| crystal | symmetry | system | theory | remark | result | experimental value |
|---|---|---|---|---|---|---|
| Mg2Si2AsP3 | C2 | - | r²SCAN+rVV10 | - | formation energy -0.49 eV/atom | - |
| orthorhombic Ti3NbC4 | Cmmm, #65 | - | r²SCAN+rVV10 | - | density 5.69 g/cm³; energy above competing phases 1 meV/atom; cohesive energy 7.50 eV/atom; states at Fermi level 0.22 per eV per atom | - |
| ZrIrZn | Cmcm | - | r²SCAN | - | volume 17.0 Å³/atom | - |
| orthorhombic Ag5SbS4 | Cmc2_1, #36 | - | r²SCANh | - | calculated least direct gap 1.60 eV; calculated band gap with spin-orbit coupling 1.56 eV; density 6.15 g/cm³; energy above competing phases 6 meV/atom | band gap = 1.62 eV (stephanite, powder, diffuse reflectance spectroscopy), band gap = 1.6 eV (stephanite), density = 6.26 g/cm³ (stephanite) |
| monoclinic MgScAlO4 | P2_1/m, #11 | - | r²SCAN | - | calculated least direct gap 4.95 eV | - |
| NaV3O7 | Pnma | - | HSE | - | formation energy -2.50 eV/atom | - |
| tetragonal Cd3BeTe4 | I-42m, #121 | - | r²SCAN+rVV10 | no self-trapped carrier was found | hole self-trapping energy 0.00 eV | - |
| rhombohedral LaHBr | R-3m, #166 | - | r²SCAN+D4 | - | volume 24.5 Å³/atom | - |
| trigonal HfSeS | P3m1, #156 | - | DD-RSH-CAM with spin-orbit coupling | - | calculated band gap 1.42 eV | - |
| Mg3InGaO6 | R3m | - | r²SCAN | - | formation energy -2.48 eV/atom | - |
| triclinic ordered Sn0.2Ge0.8O2 | P-1, #2 | - | HSE | - | calculated least direct gap 3.47 eV; calculated band gap with spin-orbit coupling 3.47 eV; density 6.44 g/cm³; energy above competing phases 28 meV/atom | - |
| monoclinic Zn3Mo2O9 | P2_1/m, #11 | - | an optimally tuned hybrid (PBE-based) | - | tuned share of exact exchange at short range 23.9 %; spread of the Wannier function that it's tuned on 1.03 Å² | - |
| tetragonal CuBe2GaTe4 | I-42m, #121 | - | r²SCAN+rVV10 | - | elongation of the equilibrium shape 1.02; flatness of the equilibrium shape 1; share of the equilibrium shape on its main form of face 65 %; mean surface energy of the equilibrium shape 0.54 J/m²; formation energy of a 5 nm particle -0.263 eV per atom; sphericity of the equilibrium shape 0.91 | - |
| Zn2TeS | Cm | - | DD-r²SCANH with spin-orbit coupling | - | excess of the least direct gap over the band gap by DD-r2SCANH 0.00 eV | - |
| cubic Rb2LiYI6 | Fm-3m, #225 | (110)-oriented surface | r²SCAN | perhaps lowered by a distortion | surface energy 0.11 J/m2 | - |
| BiSb15Br48 | Cm | (31-1) surface | r²SCAN+rVV10 | - | surface energy 0.16 J/m2 | - |